Simulation summary

[r²SCANh] triclinic Ga₂₁Si₂As₂₁ [No. 1]: cell volume per atom = 22.5 Å³/atom
[DFT (r2SCAN)] trigonal NaLi₁₁Cu₆Sn₅Ge [No. 156]: cell volume per atom = 15.3 Å³/atom
[r²SCAN+rVV10] CdCN2 [R-3m]: cell volume per atom = 13.0 Å³/atom; vs experiment: volume = 13.10 Å³/atom (diffraction)
[r²SCAN+D4] triclinic WTe₂SO₁₂ [No. 2]: cell volume per atom = 12.3 Å³/atom
[DFT (r2SCAN)] orthorhombic MgZr₂N₃ [No. 62]: cell volume per atom = 11.6 Å³/atom
[r²SCAN+rVV10] orthorhombic SnSe [No. 62]: cell volume per atom = 28.0 Å³/atom; vs experiment: SnSe (Fm-3m): volume = 27.27 Å³/atom (diffraction)
[r²SCAN+rVV10] rhombohedral BiInTe₂ [No. 166]: cell volume per atom = 32.9 Å³/atom
[r²SCAN+rVV10] orthorhombic AlVO₄ [No. 63]: cell volume per atom = 10.6 Å³/atom
[DFT (r2SCAN)] monoclinic Co₁₀Ge₃Si₇ [No. 4]: cell volume per atom = 11.0 Å³/atom
[DFT-PBEsol] tetragonal SrAl₃Si [No. 129]: cell volume per atom = 20.8 Å³/atom
[hybrid DFT (HSE06)] rhombohedral Ru₄Ge₃Si [No. 146]: cell volume per atom = 13.8 Å³/atom
[DFT (r2SCAN)] orthorhombic Y2W3O12 [Pbcn]: cell volume per atom = 21.1 Å³/atom